Calculated properties

Q: What does LDA give for NiAs-type MoN [P63/mmc]?
A: The mean atomic volume is 9.7 Å3/atom.
When MoN (P63mc) is measured, the volume is 10.01 Å³/atom (diffraction).

Q: What does PET-OMat-S (machine-learned potential) give for ordered Hf0.75Zr0.25O2 [Amm2] (ε_[100] = +0.8%, uniaxial)?
A: The mean atomic volume is 11.4 Å3/atom.

Q: What does GGA-PBEsol give for Ti2CoPtSi2 [P21/m] (+2.4% uniaxial strain along [100])?
A: The mean atomic volume is 13.7 Å3/atom.

Task: estimate the GFN1-xTB (tight binding) result for ordered Al0.75Ga0.25As [R3m].
Answer: mean atomic volume 22.3 Å3/atom